Simulation summary

At the HSE06 level, LaCuO3 (No. 167) (under biaxial strain of -1% in the (10-10) plane) shows a volume of 11.6 Å³ per atom. Experimentally, unstrained LaCuO3 (R-3c) has a volume of 11.54 Å³/atom (diffraction).

According to rVV10, SrPb2O2Cl2 (No. 12) has an energy of formation of -1.89 eV per atom.

According to MACE-MPA-0 (machine-learned potential), Ba2SnSbO6 (No. 225) has a longitudinal speed of sound in a polycrystal of 5.760 km/s, a transverse speed of sound in a polycrystal of 3.426 km/s and an elastic Debye temperature of 455.7 K.

According to MS0, Ir2CuSn (No. 225) has an energy of formation of 0.02 eV per atom.

At the r2SCAN+D4 level, Cd2Zn2SeTe3 (Cm) (remark: doubtful: it includes the strain energy of another functional's geometry) shows an energy of formation of -0.58 eV per atom.

At the PET-OMAD-S+D3(BJ) (machine-learned potential) level, ZrS2 (No. 166) (under biaxial strain of +1% in the (0001) plane) (remark: without LO-TO splitting) shows a top optical phonon of 347 cm⁻¹. Experiment gives unstrained ZrS2 (P-3m1) a highest zone-centre phonon of 335 cm⁻¹ (Raman at room temperature).

At the PET-OMAD-S (machine-learned potential) level, ZrAuGa2 (No. 123) shows a bulk modulus of 117 GPa.

At the PET-MAD-S 1.6 (machine-learned potential) level, Ti3Pt4 (No. 139) (+1.6% uniaxial deformation along [100], cell otherwise fixed) shows an energy relative to the unstrained cell of 2.290 meV/atom and a uniaxial stress, positive in tension of 2.748 GPa.

At the r2SCAN level, AgCuMgSnTe4 (I-4) (+2% uniaxial strain along [001], other dimensions held) (remark: without LO-TO splitting) shows a top optical phonon of 248 cm⁻¹.

At the HISS level, CsZnBiF6 (No. 149) shows a volume of 21.1 Å³ per atom.

At the HSE06 level, KCdP (No. 194) shows a calculated band gap of 1.02 eV.

At the SCAN0 level, KAgZrF6 (P312) shows a calculated smallest direct gap of 6.354 eV.